Simulation summary

## zincblende ZrC
r2SCAN results
density: 5.199 g/cm^3
mean nearest-neighbour distance: 2.204 Å
lattice parameter a: 5.090 Å
⟨d_NN⟩ (Zr site, 4-fold coordination): 2.204 Å
observed: ZrC (Fm-3m): density = 6.63 g/cm³ (298 K)

## YLuTa2O8 (space group P2), +3% biaxial strain in the (001) plane
PBEsol results
lattice parameter a: 5.217 Å
unit-cell edge length b: 5.542 Å
unit cell dimension c: 5.147 Å
density: 8.460 g/cm^3
mean nearest-neighbour distance: 1.980 Å
minimum distance from O to its nearest neighbors: 1.889 Å

## orthorhombic GaB3N2P2 (space group Amm2)
PBEsol results
lattice parameter a: 3.065 Å
unit-cell edge length b: 6.117 Å
unit cell dimension c: 8.819 Å
density: 3.859 g/cm^3
mean nearest-neighbour distance: 1.769 Å

## trigonal ZrSnS2Se2 (space group P3m1)
GW (G₀W₀@PBE) results
theoretical direct band gap: 1.800 eV

## tetragonal niobium phosphide NbP (space group I41md)
r2SCAN results
bulk modulus: 196 GPa
observed: bulk modulus = 207 GPa (synchrotron XRD in a diamond anvil cell)

## InB3P4 (space group P-43m), on the lattice of GaB3P4
PBE results
mean nearest-neighbour distance: 2.049 Å
⟨d_NN⟩ (In site, 4-fold coordination): 2.311 Å

## MgPb2O3, sheet
PBE+D3(BJ) results
ionization potential: 4.55 eV

## tetragonal copper nickel niobium oxide CuNiNbO4 (space group P4122)
PBE+U results
cell volume per atom: 12.8 Å^3/atom

## monoclinic TiPt3Si3Ge (space group Pm), uniaxial strain ε = +2% along [010]
MACE-MPA-0 (machine-learned potential) results
cell volume per atom: 15.7 Å^3/atom

## monoclinic ordered Sn0.375Ge0.625 (space group Pm)
PBEsol0 results
remark: doubtful: the step to a band edge, which was taken from another method's bands, may not hold here
theoretical direct band gap: 0.593 eV

## trigonal ordered InTe0.25Se0.5S0.25 (space group P3m1), ordered P3m1 structure with 0% unlike-atom pairs
PBE+D4 results
energy difference ΔE with respect to the P3m1 arrangement having 25% dissimilar-atom pairs: 0.653 meV/atom

## tetragonal copper bismuth vanadium oxide CuBiVO4 (space group P4322)
PBE+U results
theoretical lowest unoccupied minus highest occupied band energy on the Brillouin-zone sampling grid (can exceed the band gap, 0 if smaller than 0.1 eV): 0.00 eV